MnFeNiGa (F-43m): calculated and measured properties

Net moment. Calculations give 0.996 μB/atom with DFT-LDA, 1.556 μB/atom with HISS, 1.032 μB/atom with r2SCAN meta-GGA, 1.003 μB/atom with TM, 1.014 μB/atom with BLYP, 1.003 μB/atom with PBEsol+SOC, 1.83 μB/atom with HSE06 hybrid DFT, 1.003 μB/atom with GGA-PBEsol, 1.005 μB/atom with WC and 1.027 μB/atom with SCAN. In the lab it is 0.8625 μB (saturation moment per atom, 5 K, SQUID magnetometry).

Lattice constant a. Calculations give 5.666 Å with GGA-PBEsol and 5.718 Å with r2SCAN meta-GGA. In the lab it is 5.799 Å (powder X-ray diffraction).